Relaxed structures from a DFT study of interstitial Pd in Bi2Te3 (R-3m)

They can include metastable forms and reference structures, such as a clean host or a free molecule. Learned potentials proposed many of the starting structures, and made any amorphous part.

A periodic cell (Bi38PdTe57, charge +1, atomic moments summing to 0.7 μB), relaxed in r2SCAN+rVV10:
96
Lattice="-4.3949 10.1496 -10.4599 -15.3822 3.8061 0 -4.3949 12.687 10.4599" pbc="T T T"
Te -4.401 10.148 -10.457
Bi -17.597 12.686 -8.435
Bi -13.201 12.667 -8.431
Bi -8.795 12.681 -8.406
Te -4.389 7.601 -6.724
Te -15.387 11.418 -6.731
Te -10.992 11.41 -6.724
Te -6.583 11.412 -6.724
Te -17.573 15.22 -6.738
Te -13.184 15.208 -6.736
Te -8.796 15.225 -6.735
Te -10.997 6.347 -3.733
Te -6.589 6.349 -3.736
Te -17.575 10.148 -3.73
Te -13.193 10.16 -3.735
Te -8.786 10.159 -3.739
Te -4.389 10.154 -3.741
Te -15.388 13.979 -3.729
Te -10.985 13.983 -3.731
Te -6.595 13.976 -3.739
Te -17.593 17.769 -3.742
Te -13.184 17.848 -3.739
Te -8.779 17.778 -3.725
Bi -8.784 5.08 -2.052
Bi -10.982 8.888 -2.052
Bi -13.179 12.704 -2.05
Bi -19.782 16.497 -2.058
Bi -13.179 5.083 -2.02
Bi -4.38 5.092 -2.03
Bi -15.366 8.88 -2.024
Bi -6.577 8.885 -2.049
Bi -17.573 12.676 -2.035
Bi -8.778 12.696 -2.048
Bi -15.408 16.51 -2.03
Bi -10.937 16.508 -2.02
Bi -6.585 16.509 -2.027
Bi -17.581 20.289 -2.024
Bi -8.765 20.308 -2.012
Bi -13.152 20.314 -1.904
Te -10.985 3.813 0.005
Te -6.593 3.806 0.001
Te -2.2 3.797 -0.004
Te -13.181 7.614 -0.003
Te -8.79 7.598 -0.026
Te -4.397 7.616 -0.003
Te -15.379 11.418 -0.006
Te -10.996 11.423 -0.024
Te -6.591 11.422 -0.015
Te -17.586 15.232 -0.006
Te -13.179 15.224 0.005
Te -8.798 15.224 -0.007
Te -19.771 19.024 0.005
Te -15.385 19.026 0.013
Te -10.974 19.021 0.024
Te -21.976 22.835 0.004
Te -17.575 22.828 0
Te -13.184 22.851 0.023
Bi -8.822 10.131 1.907
Bi -15.388 6.334 2.02
Bi -10.993 6.325 2.02
Bi -6.626 6.314 2.021
Bi -17.597 10.137 2.014
Bi -13.207 10.14 2.011
Bi -4.393 10.157 2.017
Bi -15.389 13.94 2.026
Bi -11.038 13.94 2.016
Bi -6.567 13.938 2.027
Bi -13.197 17.749 2.049
Bi -19.782 21.577 2.034
Bi -15.398 21.562 2.047
Bi -8.793 17.743 2.052
Bi -17.574 17.758 2.056
Bi -10.993 21.559 2.05
Te -15.381 8.873 3.713
Te -10.958 8.894 3.731
Te -6.657 8.909 3.74
Te -8.793 12.6 3.734
Te -17.584 12.675 3.718
Te -13.194 12.669 3.722
Te -19.763 16.48 3.734
Te -15.383 16.471 3.741
Te -10.986 16.463 3.733
Te -6.583 16.469 3.726
Te -17.584 20.293 3.741
Te -13.189 20.286 3.738
Pd -8.783 10.146 5.225
Te -15.379 11.431 6.741
Te -10.917 11.389 6.72
Te -6.622 11.402 6.731
Te -17.578 15.233 6.745
Te -13.177 15.222 6.74
Te -8.793 15.24 6.735
Te -19.782 19.033 6.738
Bi -15.366 13.967 8.446
Bi -10.953 13.982 8.438
Bi -6.586 13.974 8.437

A periodic cell (Bi38PdTe57), relaxed in r2SCAN+rVV10:
96
Lattice="-4.3949 10.1496 -10.4599 -15.3822 3.8061 0 -4.3949 12.687 10.4599" pbc="T T T"
Te -4.4 10.151 -10.431
Bi -17.595 12.683 -8.389
Bi -13.211 12.666 -8.387
Bi -8.792 12.667 -8.389
Te -4.407 7.608 -6.673
Te -15.401 11.41 -6.667
Te -10.996 11.418 -6.668
Te -6.597 11.412 -6.671
Te -17.589 15.222 -6.671
Te -13.187 15.21 -6.695
Te -8.822 15.214 -6.693
Te -10.989 6.345 -3.73
Te -6.598 6.35 -3.725
Te -4.402 10.146 -3.73
Te -17.586 10.153 -3.719
Te -13.192 10.15 -3.728
Te -8.795 10.151 -3.73
Te -15.386 13.945 -3.724
Te -10.995 13.949 -3.722
Te -6.606 13.952 -3.735
Te -13.206 17.734 -3.716
Te -17.605 17.757 -3.732
Te -8.79 17.754 -3.722
Bi -13.185 5.082 -2.006
Bi -8.794 5.09 -2.008
Bi -4.402 5.111 -1.991
Bi -15.382 8.9 -1.992
Bi -10.991 8.885 -2.017
Bi -6.597 8.897 -2.001
Bi -17.585 12.69 -2.01
Bi -13.182 12.68 -2
Bi -8.787 12.683 -1.999
Bi -19.803 16.486 -2.004
Bi -15.431 16.479 -2.011
Bi -10.986 16.484 -2.002
Bi -6.595 16.489 -2.019
Bi -17.61 20.291 -2.005
Bi -13.193 20.284 -2.025
Bi -8.758 20.286 -1.987
Te -10.995 3.807 0.032
Te -6.604 3.777 0.022
Te -2.207 3.816 0.037
Te -13.191 7.615 0.031
Te -8.807 7.631 0.033
Te -4.406 7.636 0.04
Te -15.397 11.428 0.044
Te -10.981 11.402 0.038
Te -6.604 11.419 0.028
Te -17.62 15.211 0.034
Te -13.22 15.232 0.026
Te -8.779 15.215 0.036
Te -19.808 19.022 0.035
Te -15.376 19.042 0.01
Te -10.989 19.029 0.023
Te -21.978 22.831 0.026
Te -17.582 22.824 0.031
Te -13.188 22.831 0.018
Bi -6.61 6.269 1.966
Bi -11.057 13.979 1.98
Bi -17.537 17.792 1.959
Bi -15.387 6.344 2.073
Bi -10.994 6.343 2.073
Bi -17.608 10.168 2.087
Bi -13.198 10.153 2.077
Bi -15.432 13.958 2.082
Bi -8.799 17.747 2.071
Bi -13.186 17.77 2.076
Bi -19.787 21.551 2.077
Bi -15.384 21.582 2.069
Bi -10.994 21.561 2.065
Bi -8.777 10.16 2.161
Bi -4.48 10.182 2.203
Bi -6.606 13.907 2.167
Te -15.399 8.885 3.788
Te -11.009 8.875 3.808
Te -17.6 12.688 3.828
Te -13.203 12.705 3.768
Te -15.399 16.517 3.767
Te -11.006 16.484 3.772
Te -6.606 16.5 3.807
Te -17.576 20.291 3.761
Te -13.191 20.305 3.79
Te -6.638 8.704 3.884
Te -8.922 12.748 3.864
Te -19.639 16.605 3.885
Pd -6.543 11.392 3.966
Te -15.388 11.418 6.728
Te -11.009 11.398 6.725
Te -17.567 15.221 6.741
Te -13.188 15.23 6.73
Te -8.794 15.247 6.743
Te -19.779 19.057 6.746
Te -6.583 11.43 6.761
Bi -10.989 13.938 8.423
Bi -15.37 13.956 8.455
Bi -6.598 14.006 8.473

A periodic cell (Bi20PdTe30), relaxed in r2SCAN+rVV10 with forces of up to 0.11 eV/Å left:
51
Lattice="-10.9873 3.8061 0 -2.1975 6.3435 -10.4599 -2.1975 -8.8809 -10.4599" pbc="T T T"
Bi -13.228 -0.029 -18.853
Bi -8.838 0.012 -18.797
Te -11.054 -1.284 -17.066
Te -6.652 -1.309 -17.087
Te -13.26 2.481 -17.119
Te -8.864 2.531 -17.088
Te -13.178 -2.473 -14.263
Te -8.811 -2.521 -14.282
Te -4.423 -2.512 -14.264
Te -6.624 1.227 -14.345
Te -11.026 1.318 -14.26
Te -13.248 5.123 -14.284
Bi -6.641 3.819 -12.81
Bi -11.022 -3.785 -12.509
Bi -6.641 -3.803 -12.522
Bi -13.236 0.021 -12.503
Bi -8.845 -0.002 -12.54
Bi -4.447 -0.003 -12.518
Bi -11.067 3.846 -12.547
Bi -13.212 7.637 -12.529
Te -8.831 -5.087 -10.456
Te -4.445 -5.084 -10.465
Te -11.034 -1.264 -10.453
Te -6.652 -1.271 -10.46
Te -2.261 -1.258 -10.468
Te -8.978 2.472 -10.478
Te -4.348 2.494 -10.48
Te -11.032 6.343 -10.47
Te -2.235 6.339 -10.465
Te -6.633 6.488 -10.474
Pd -6.696 3.832 -10.037
Bi -2.256 -6.373 -8.406
Bi -8.856 -2.556 -8.404
Bi -4.457 -2.548 -8.408
Bi -11.079 1.227 -8.366
Bi -6.671 1.232 -8.417
Bi -2.223 1.245 -8.356
Bi -8.845 5.069 -8.35
Bi -4.426 5.06 -8.376
Te -2.304 -3.867 -6.647
Te -8.91 -0.068 -6.643
Te -4.457 -0.053 -6.648
Te -11.064 3.741 -6.608
Te -2.237 3.746 -6.62
Te -6.662 3.754 -6.622
Te -6.702 -1.17 -3.877
Te -2.156 -1.186 -3.876
Te -8.815 2.611 -3.817
Te -4.416 2.575 -3.807
Bi -6.653 1.301 -2.058
Bi -2.214 1.299 -2.068

A periodic cell (Bi20PdTe30, charge +1, atomic moments summing to 0.7 μB), relaxed in r2SCAN+rVV10 with forces of up to 0.15 eV/Å left:
51
Lattice="-10.9873 3.8061 0 -2.1975 6.3435 -10.4599 -2.1975 -8.8809 -10.4599" pbc="T T T"
Bi -8.809 -0.048 -18.869
Bi -13.207 -0.037 -18.829
Te -11.027 -1.339 -17.105
Te -6.634 -1.323 -17.111
Te -13.234 2.504 -17.103
Te -8.851 2.469 -17.137
Te -4.416 -2.617 -14.366
Te -10.998 1.209 -14.373
Te -6.659 1.331 -14.362
Te -13.212 -2.547 -14.301
Te -8.795 -2.517 -14.295
Te -13.181 5.075 -14.324
Bi -4.505 -0.097 -12.688
Bi -10.953 3.707 -12.672
Bi -13.22 -0.05 -12.576
Bi -8.822 -0.022 -12.573
Bi -6.622 3.806 -12.56
Bi -11.005 -3.807 -12.535
Bi -6.632 -3.836 -12.538
Bi -13.196 7.748 -12.538
Pd -13.282 5.044 -11.488
Te -8.834 -5.114 -10.482
Te -4.422 -5.109 -10.488
Te -2.227 -1.353 -10.48
Te -11.025 -1.28 -10.496
Te -6.632 -1.301 -10.486
Te -8.814 2.514 -10.469
Te -6.63 6.301 -10.46
Te -2.228 6.344 -10.463
Te -4.48 2.547 -10.42
Te -11.018 6.327 -10.427
Bi -2.223 -6.365 -8.397
Bi -8.816 -2.575 -8.435
Bi -4.442 -2.557 -8.411
Bi -11.006 1.247 -8.396
Bi -6.635 1.23 -8.405
Bi -8.812 5.019 -8.381
Bi -4.424 5.031 -8.393
Bi -2.211 1.268 -8.288
Te -2.256 -3.86 -6.663
Te -8.847 -0.094 -6.67
Te -4.465 -0.081 -6.645
Te -11.009 3.712 -6.599
Te -6.634 3.727 -6.643
Te -2.253 3.77 -6.585
Te -6.565 -1.226 -3.872
Te -2.22 -1.242 -3.854
Te -8.748 2.582 -3.869
Te -4.428 2.533 -3.821
Bi -6.629 1.259 -2.076
Bi -2.25 1.267 -2.067

A periodic cell (Bi20PdTe30, charge +1, atomic moments summing to 0.7 μB), relaxed in r2SCAN+rVV10:
51
Lattice="-10.9873 3.8061 0 -2.1975 6.3435 -10.4599 -2.1975 -8.8809 -10.4599" pbc="T T T"
Bi -13.204 0.023 -18.883
Bi -8.785 0.025 -18.891
Te -6.631 -1.255 -17.123
Te -11.007 -1.239 -17.11
Te -13.284 2.514 -17.079
Te -8.773 -2.491 -14.344
Te -13.183 -2.439 -14.278
Te -4.41 -2.424 -14.305
Te -11.021 1.404 -14.327
Te -6.545 1.384 -14.297
Te -13.12 5.184 -14.271
Bi -8.812 0.024 -12.689
Bi -10.995 -3.761 -12.572
Bi -6.594 -3.756 -12.556
Bi -13.214 0.088 -12.565
Bi -4.359 0.081 -12.544
Bi -10.991 3.87 -12.498
Bi -6.571 3.862 -12.5
Bi -13.17 7.675 -12.491
Te -13.177 -5.013 -10.467
Te -8.798 -5.009 -10.478
Te -4.407 -5.006 -10.479
Te -11.092 -1.261 -10.529
Te -6.473 -1.264 -10.523
Te -2.198 -1.223 -10.461
Te -4.374 2.584 -10.452
Te -8.794 2.605 -10.423
Te -10.963 6.38 -10.441
Te -6.6 6.394 -10.45
Pd -8.772 -0.109 -9.713
Bi -2.239 -6.316 -8.387
Bi -8.819 -2.636 -8.355
Bi -2.18 1.296 -8.385
Bi -8.773 5.122 -8.352
Bi -4.386 5.103 -8.42
Bi -4.368 -2.511 -8.348
Bi -6.523 1.339 -8.292
Bi -11.027 1.359 -8.293
Te -2.216 3.81 -6.661
Te -6.586 -3.816 -6.626
Te -2.228 -3.829 -6.596
Te -8.809 -0.003 -6.636
Te -4.359 -0.019 -6.592
Te -11 3.862 -6.58
Te -6.582 3.862 -6.602
Te -6.564 -1.188 -3.798
Te -2.165 -1.193 -3.772
Te -8.768 2.59 -3.834
Te -4.369 2.61 -3.83
Bi -6.588 1.324 -2.078
Bi -2.199 1.339 -2.053

A periodic cell (Bi20PdTe30, charge +4), relaxed in HSE06:
51
Lattice="-10.9873 3.8061 0 -2.1975 6.3435 -10.4599 -2.1975 -8.8809 -10.4599" pbc="T T T"
Bi -13.156 0.003 -18.867
Bi -8.753 -0.064 -18.841
Te -13.183 2.535 -17.188
Te -10.986 -1.261 -17.092
Te -6.593 -1.322 -17.14
Te -13.179 -2.505 -14.311
Te -8.8 -2.459 -14.303
Te -4.395 -2.428 -14.31
Te -11.008 1.326 -14.326
Te -8.6 5.037 -14.255
Te -13.105 5.119 -14.267
Te -6.562 1.501 -14.208
Bi -13.259 0.038 -12.67
Bi -6.604 -3.707 -12.593
Bi -8.906 0.006 -12.586
Bi -10.972 3.763 -12.592
Bi -11.008 -3.768 -12.536
Bi -4.308 0.047 -12.498
Bi -13.101 7.524 -12.487
Bi -6.554 3.83 -12.261
Te -4.402 -5.139 -10.557
Te -13.15 2.588 -10.581
Te -8.767 -5.094 -10.529
Te -10.943 -1.233 -10.475
Te -6.605 -1.194 -10.541
Te -11.025 6.35 -10.467
Te -2.214 -8.821 -10.413
Te -8.818 2.527 -10.36
Te -4.375 2.503 -10.4
Te -6.577 6.448 -10.385
Bi -4.428 -2.522 -8.68
Bi -2.252 -6.474 -8.49
Bi -8.869 -2.41 -8.455
Bi -6.673 1.263 -8.442
Bi -2.077 1.302 -8.355
Bi -10.996 1.352 -8.347
Bi -4.377 5.015 -8.349
Bi -8.709 5.076 -8.272
Te -6.472 -3.684 -6.683
Te -2.381 -3.726 -6.684
Te -4.42 -0.19 -6.734
Te -8.863 -0.004 -6.675
Te -6.585 3.739 -6.632
Te -10.96 3.789 -6.615
Te -2.179 3.768 -6.64
Pd -4.391 -2.517 -5.24
Te -2.313 -1.349 -3.8
Te -8.786 2.58 -3.754
Te -4.388 2.63 -3.804
Bi -2.23 1.375 -2.103
Bi -6.531 1.439 -1.993

A periodic cell (Bi20PdTe30, charge +3, net moment 1 μB), relaxed in HSE06:
51
Lattice="-10.9873 3.8061 0 -2.1975 6.3435 -10.4599 -2.1975 -8.8809 -10.4599" pbc="T T T"
Te -4.414 -2.509 -20.88
Bi -13.164 -0.014 -18.869
Bi -8.757 -0.098 -18.846
Te -13.191 2.504 -17.166
Te -6.603 -1.351 -17.125
Te -10.995 -1.285 -17.098
Te -13.171 -2.518 -14.288
Te -8.796 -2.479 -14.272
Te -4.386 -2.46 -14.286
Te -10.977 1.315 -14.29
Te -13.131 5.092 -14.255
Te -6.58 1.391 -14.177
Te -8.645 5.039 -14.241
Bi -6.603 -3.744 -12.565
Bi -13.233 0.032 -12.637
Bi -10.97 3.772 -12.559
Bi -11.002 -3.791 -12.517
Bi -8.874 -0.012 -12.537
Bi -4.34 0.019 -12.484
Bi -13.126 7.515 -12.507
Bi -6.574 3.787 -12.32
Te -4.398 -5.154 -10.544
Te -8.764 -5.101 -10.506
Te -6.608 -1.232 -10.504
Te -13.151 2.541 -10.542
Te -11.019 6.355 -10.497
Te -10.949 -1.278 -10.43
Te -8.818 2.535 -10.384
Te -4.373 2.502 -10.422
Te -6.584 6.423 -10.383
Bi -4.407 -2.515 -8.605
Bi -2.239 -6.481 -8.457
Bi -8.843 -2.441 -8.422
Bi -10.997 1.306 -8.366
Bi -6.641 1.251 -8.441
Bi -2.106 1.281 -8.389
Bi -4.379 5.014 -8.36
Bi -8.736 5.046 -8.29
Te -2.335 -3.769 -6.685
Te -4.4 -0.12 -6.748
Te -8.837 -0.017 -6.672
Te -2.186 3.749 -6.655
Te -6.458 -3.712 -6.639
Te -6.596 3.73 -6.642
Te -10.991 3.762 -6.635
Pd -4.39 -2.538 -5.233
Te -2.326 -1.364 -3.829
Te -8.778 2.572 -3.761
Te -4.378 2.622 -3.801
Bi -2.225 1.371 -2.078
Bi -6.545 1.405 -2.01

A periodic cell (Bi20PdTe30, charge +2, net moment 2 μB), relaxed in HSE06:
51
Lattice="-10.9873 3.8061 0 -2.1975 6.3435 -10.4599 -2.1975 -8.8809 -10.4599" pbc="T T T"
Te -4.417 -2.531 -20.902
Bi -8.781 -0.068 -18.861
Bi -13.186 -0.034 -18.874
Te -13.217 2.489 -17.176
Te -11.006 -1.306 -17.125
Te -6.621 -1.346 -17.145
Te -13.192 -2.522 -14.279
Te -8.801 -2.491 -14.272
Te -4.391 -2.477 -14.269
Te -10.997 1.308 -14.285
Te -13.149 5.099 -14.256
Te -6.586 1.375 -14.221
Te -8.701 5.057 -14.238
Bi -6.609 -3.766 -12.563
Bi -13.222 0.006 -12.596
Bi -10.991 3.782 -12.552
Bi -11.012 -3.794 -12.529
Bi -8.872 -0.005 -12.548
Bi -4.355 0.018 -12.501
Bi -13.159 7.557 -12.514
Bi -6.582 3.81 -12.365
Te -8.794 -5.104 -10.502
Te -4.413 -5.132 -10.526
Te -10.984 -1.276 -10.467
Te -6.621 -1.254 -10.508
Te -13.18 2.539 -10.529
Te -11.016 6.329 -10.474
Te -8.819 2.512 -10.412
Te -4.391 2.501 -10.433
Te -6.599 6.379 -10.415
Bi -4.428 -2.563 -8.577
Bi -2.246 -6.453 -8.458
Bi -8.84 -2.504 -8.425
Bi -6.654 1.229 -8.439
Bi -11.009 1.271 -8.39
Bi -2.139 1.25 -8.393
Bi -4.403 5.013 -8.379
Bi -8.778 5.047 -8.346
Te -6.554 -3.786 -6.686
Te -2.312 -3.814 -6.705
Te -4.426 -0.129 -6.721
Te -8.852 -0.045 -6.685
Te -11.001 3.744 -6.657
Te -6.621 3.726 -6.672
Te -2.211 3.737 -6.673
Pd -4.408 -2.549 -5.239
Te -2.259 -1.31 -3.795
Te -8.785 2.563 -3.767
Te -4.393 2.593 -3.798
Bi -2.232 1.315 -2.082
Bi -6.569 1.356 -2.024

A periodic cell (Bi20PdTe30, charge +1, net moment 1 μB), relaxed in HSE06:
51
Lattice="-10.9873 3.8061 0 -2.1975 6.3435 -10.4599 -2.1975 -8.8809 -10.4599" pbc="T T T"
Bi -8.762 -0.052 -18.857
Bi -13.174 -0.01 -18.875
Te -13.199 2.5 -17.161
Te -10.997 -1.294 -17.134
Te -6.608 -1.338 -17.134
Te -13.171 -2.509 -14.249
Te -8.78 -2.483 -14.238
Te -4.372 -2.479 -14.247
Te -10.96 1.318 -14.249
Te -6.591 1.326 -14.209
Te -13.152 5.102 -14.245
Te -8.744 5.1 -14.22
Bi -13.192 0.027 -12.564
Bi -10.993 -3.794 -12.511
Bi -6.597 -3.773 -12.529
Bi -8.828 0.004 -12.507
Bi -4.373 0.019 -12.501
Bi -10.984 3.817 -12.523
Bi -13.175 7.576 -12.518
Bi -6.599 3.804 -12.424
Te -8.778 -5.071 -10.465
Te -4.391 -5.118 -10.509
Te -6.597 -1.258 -10.473
Te -13.171 2.53 -10.495
Te -4.383 2.528 -10.452
Te -2.205 6.341 -10.463
Te -11.002 6.356 -10.494
Te -10.967 -1.28 -10.432
Te -8.795 2.546 -10.431
Te -6.591 6.387 -10.419
Bi -4.379 -2.532 -8.499
Bi -2.21 -6.416 -8.431
Bi -8.794 -2.502 -8.41
Bi -10.984 1.261 -8.403
Bi -6.607 1.253 -8.424
Bi -2.153 1.265 -8.418
Bi -4.386 5.044 -8.396
Bi -8.778 5.052 -8.363
Te -2.234 -3.833 -6.705
Te -4.392 -0.054 -6.714
Te -8.814 -0.026 -6.682
Te -11.008 3.758 -6.676
Te -6.609 3.752 -6.677
Te -2.201 3.752 -6.689
Te -6.517 -3.783 -6.637
Pd -4.383 -2.542 -5.239
Te -2.264 -1.294 -3.831
Te -8.771 2.577 -3.766
Te -4.376 2.609 -3.793
Bi -2.222 1.324 -2.07
Bi -6.575 1.341 -2.037

A periodic cell (Bi20PdTe30), relaxed in HSE06 with forces of up to 0.12 eV/Å left:
51
Lattice="-10.9873 3.8061 0 -2.1975 6.3435 -10.4599 -2.1975 -8.8809 -10.4599" pbc="T T T"
Bi -13.175 -0.028 -18.879
Bi -8.775 0.011 -18.872
Te -10.983 -1.309 -17.18
Te -6.606 -1.311 -17.157
Te -13.227 2.488 -17.175
Te -8.768 -2.501 -14.258
Te -10.967 1.312 -14.25
Te -13.177 5.102 -14.253
Te -13.14 -2.466 -14.243
Te -4.381 -2.485 -14.247
Te -6.597 1.297 -14.221
Te -8.779 5.115 -14.214
Bi -10.973 -3.753 -12.489
Bi -6.589 -3.785 -12.533
Bi -8.803 -0.005 -12.532
Bi -4.403 0.013 -12.49
Bi -13.184 0.053 -12.511
Bi -11 3.82 -12.513
Bi -6.632 3.788 -12.451
Bi -13.164 7.597 -12.536
Te -8.784 -5.062 -10.456
Te -4.393 -5.056 -10.481
Te -6.591 -1.286 -10.459
Te -2.221 -1.26 -10.46
Te -11 -1.246 -10.454
Te -8.833 2.528 -10.473
Te -4.387 2.523 -10.46
Te -10.997 6.343 -10.484
Te -6.539 6.359 -10.471
Bi -2.204 -6.427 -8.51
Bi -6.661 1.257 -8.504
Bi -8.718 5.115 -8.527
Bi -8.809 -2.532 -8.395
Bi -4.383 5.046 -8.394
Bi -4.374 -2.539 -8.328
Bi -2.191 1.221 -8.329
Bi -11.078 1.299 -8.295
Te -6.628 -3.848 -6.663
Te -8.828 -0.024 -6.673
Te -6.628 3.763 -6.746
Te -2.197 3.77 -6.665
Te -2.261 -3.999 -6.56
Te -4.517 0.003 -6.634
Te -10.847 3.878 -6.624
Pd -2.131 -1.325 -6.515
Te -8.755 2.583 -3.757
Te -4.372 2.585 -3.78
Te -2.218 -1.255 -3.732
Bi -2.169 1.336 -2.071
Bi -6.59 1.295 -2.039
Te -10.976 3.794 -0.017

A periodic cell (Bi20PdTe30, charge +2), relaxed in HSE06:
51
Lattice="-10.9873 3.8061 0 -2.1975 6.3435 -10.4599 -2.1975 -8.8809 -10.4599" pbc="T T T"
Bi -8.757 -0.091 -18.852
Bi -13.168 -0.004 -18.88
Te -13.193 2.501 -17.161
Te -6.608 -1.354 -17.127
Te -11.001 -1.282 -17.122
Te -13.167 -2.52 -14.262
Te -4.383 -2.469 -14.268
Te -10.956 1.321 -14.262
Te -8.795 -2.483 -14.241
Te -6.607 1.317 -14.177
Te -13.153 5.08 -14.249
Te -8.716 5.076 -14.223
Bi -13.214 0.045 -12.612
Bi -11 -3.801 -12.505
Bi -6.606 -3.764 -12.545
Bi -8.848 -0.009 -12.506
Bi -4.377 0.013 -12.493
Bi -10.975 3.804 -12.532
Bi -13.162 7.53 -12.523
Bi -6.605 3.772 -12.388
Te -8.763 -5.075 -10.472
Te -4.392 -5.146 -10.532
Te -6.602 -1.248 -10.477
Te -13.159 2.518 -10.515
Te -2.22 6.345 -10.454
Te -11.015 6.369 -10.522
Te -10.954 -1.292 -10.402
Te -4.377 2.517 -10.449
Te -8.809 2.559 -10.411
Te -6.59 6.415 -10.395
Bi -4.375 -2.498 -8.536
Bi -2.219 -6.446 -8.435
Bi -8.807 -2.457 -8.408
Bi -10.991 1.274 -8.393
Bi -6.603 1.258 -8.433
Bi -2.134 1.278 -8.419
Bi -4.377 5.035 -8.381
Bi -8.756 5.035 -8.315
Te -2.264 -3.807 -6.703
Te -8.814 -0.006 -6.679
Te -4.375 -0.045 -6.746
Te -6.598 3.742 -6.657
Te -11.012 3.756 -6.663
Te -2.189 3.751 -6.685
Te -6.448 -3.73 -6.606
Pd -4.383 -2.541 -5.236
Te -2.334 -1.348 -3.864
Te -8.776 2.574 -3.766
Te -4.375 2.626 -3.798
Bi -2.225 1.366 -2.07
Bi -6.565 1.368 -2.033

A periodic cell (Bi20PdTe30, charge +4, net moment 2 μB), relaxed in HSE06 with forces of up to 0.16 eV/Å left:
51
Lattice="-10.9873 3.8061 0 -2.1975 6.3435 -10.4599 -2.1975 -8.8809 -10.4599" pbc="T T T"
Bi -13.146 -0.021 -18.877
Bi -8.729 0.052 -18.84
Te -13.226 2.457 -17.153
Te -6.621 -1.312 -17.134
Te -10.915 -1.241 -17.144
Te -13.199 -2.81 -14.553
Te -8.775 -2.525 -14.295
Te -4.4 -2.45 -14.284
Te -10.986 1.338 -14.3
Te -6.641 1.322 -14.294
Te -13.181 5.133 -14.296
Te -8.761 5.126 -14.22
Bi -10.914 -3.901 -12.57
Bi -6.599 -3.773 -12.562
Bi -8.84 0.009 -12.581
Bi -4.475 0.039 -12.561
Bi -10.995 3.852 -12.593
Bi -13.214 0.262 -12.471
Bi -6.743 3.712 -12.486
Bi -13.117 7.502 -12.503
Te -2.238 -1.333 -10.592
Te -8.821 -5.05 -10.481
Te -4.382 -5.048 -10.488
Te -6.61 -1.274 -10.483
Te -8.816 2.49 -10.459
Te -10.995 6.283 -10.451
Te -13.166 -5.031 -10.413
Te -11.021 -1.23 -10.417
Te -4.342 2.494 -10.414
Te -6.56 6.346 -10.422
Bi -2.223 -6.533 -8.505
Bi -4.489 -2.624 -8.472
Bi -11.106 1.068 -8.456
Bi -6.713 1.263 -8.511
Bi -8.815 -2.555 -8.383
Bi -4.385 5.043 -8.36
Bi -8.608 5.221 -8.393
Bi -2.297 1.349 -8.285
Te -8.863 -0.022 -6.702
Te -6.573 3.741 -6.695
Te -6.629 -3.824 -6.641
Te -2.274 -3.741 -6.617
Te -4.428 -0.071 -6.629
Te -2.221 3.773 -6.611
Pd -1.85 -1.044 -6.341
Te -10.734 4.213 -6.11
Te -8.713 2.503 -3.769
Te -4.409 2.55 -3.799
Te -2.231 -1.312 -3.696
Bi -2.242 1.244 -2.136
Bi -6.569 1.253 -1.975

A periodic cell (Bi20PdTe30, charge +4), relaxed in DD-RSH-CAM:
51
Lattice="-10.9873 3.8061 0 -2.1975 6.3435 -10.4599 -2.1975 -8.8809 -10.4599" pbc="T T T"
Bi -13.158 -0.003 -18.858
Bi -8.756 -0.049 -18.837
Te -13.186 2.528 -17.161
Te -10.982 -1.254 -17.068
Te -6.595 -1.314 -17.118
Te -11.004 1.342 -14.351
Te -13.182 -2.51 -14.335
Te -8.802 -2.457 -14.328
Te -4.401 -2.425 -14.337
Te -13.114 5.127 -14.29
Te -6.564 1.468 -14.224
Bi -13.252 0.044 -12.68
Bi -6.603 -3.71 -12.608
Bi -8.894 0.014 -12.604
Bi -10.97 3.788 -12.594
Bi -11.007 -3.762 -12.546
Bi -4.322 0.05 -12.516
Bi -13.112 7.547 -12.497
Bi -6.557 3.832 -12.284
Te -4.401 -5.125 -10.552
Te -13.15 2.581 -10.569
Te -8.765 -5.082 -10.526
Te -10.958 -1.226 -10.478
Te -6.608 -1.196 -10.537
Te -11.009 6.344 -10.465
Te -2.214 -8.83 -10.416
Te -8.818 2.533 -10.374
Te -4.372 2.503 -10.405
Te -6.579 6.433 -10.393
Bi -4.428 -2.523 -8.658
Bi -2.246 -6.448 -8.479
Bi -8.857 -2.432 -8.444
Bi -6.662 1.259 -8.425
Bi -11 1.327 -8.343
Bi -2.088 1.294 -8.338
Bi -4.376 5.021 -8.336
Bi -8.716 5.071 -8.263
Te -6.508 -3.702 -6.677
Te -2.36 -3.746 -6.665
Te -4.417 -0.158 -6.719
Te -8.855 -0.012 -6.647
Te -6.577 3.734 -6.607
Te -10.964 3.774 -6.588
Te -2.179 3.766 -6.615
Pd -4.391 -2.517 -5.239
Te -6.424 -1.288 -3.812
Te -2.276 -1.334 -3.805
Te -8.783 2.588 -3.781
Te -4.386 2.625 -3.824
Bi -2.226 1.356 -2.111
Bi -6.538 1.413 -2.004
